With GFN1-xTB (tight binding), we obtain for boron arsenide (space group P-6m2) a softest optical mode frequency at q = 0 (negative if unstable) of -224.9 cm-1.
Calculations on HfO8Sn3 (space group Cmmm) (at a pressure of 3 GPa) with DFT (PBEsol) yield a hole conductivity effective mass (directional harmonic mean) of 0.992 m_e.
Calculations on scandium niobate (space group P21) with DFT (PBE) yield a V/N of 11 Å³ per atom.
Calculations on Al4InN6Sc (space group Cm) with DFT (PBE) yield a V/N of 12 Å³ per atom.
With DFT (LDA), we obtain for ordered Hf0.75Zr0.25O2 (space group P-4m2) ((110)-plane biaxial strain: -0.8%) a V/N of 10 Å³ per atom.
With MACE-MPA-0 (machine-learned potential), we obtain for AsBIn2P2 (space group I-4m2) (remark: without LO-TO splitting) a highest Γ-point phonon frequency of 444 cm-1.
Calculations on Na2Cr3BiO8 (space group R-3m) with PBE+U yield a V/N of 13 Å³ per atom.
Calculations on KLiO6Ta2 (space group Pmm2) (ε_[010] = +1.6%, uniaxial) with PBE0@PBE yield a calculated Eg of 4.6 eV.
Calculations on I3P3Zr2 (space group Pm) with r2SCAN+D3(BJ) yield a volumetric mass density of 5.087 g/cm3, an avg. NN distance rNN of 2.634 Å, an a of 5.939 Å, a lattice parameter b of 3.865 Å, a c-axis lattice parameter of 9.391 Å and a conventional unit-cell parameter β of 96.48 degrees.
Calculations on ordered ZnS0.5Se0.5 (space group P-4m2) with SevenNet-l3i5 (machine-learned potential) yield a formation energy from the elements of -0.8 eV/atom.
Calculations on Ba3O9Ti2Zr (space group P4mm) (at a pressure of 10 GPa) with vdW-DF2 yield a CBM effective mass of 0.65 m_e.
When SrCoO3 (Pm-3m) is measured, the saturation moment per atom is 0.5 μB (cubic perovskite). Calculations on cubic perovskite strontium cobaltite (space group Pm-3m) with SCAN yield a total magnetic moment per atom of 0.6 Bohr magnetons per atom.
Calculations on PbPd2Y2 (space group P4/mbm) with DFT (r2SCAN) yield an electronic density of states near the Fermi level (within about 0.2 eV) of 0.501 states/eV per atom.
Calculations on C3Si2Ta (space group P3m1) with PET-OMat-S (machine-learned potential) yield a K0 of 198 GPa.
With DFT (PBE), we obtain for AlCo2Cu (space group P-6m2) a V/N of 12 Å³ per atom.
With SCAN, we obtain for strontium aluminum tantalate (space group P4/mmm) a hole conductivity effective mass (directional harmonic mean) of 1.262 m_e.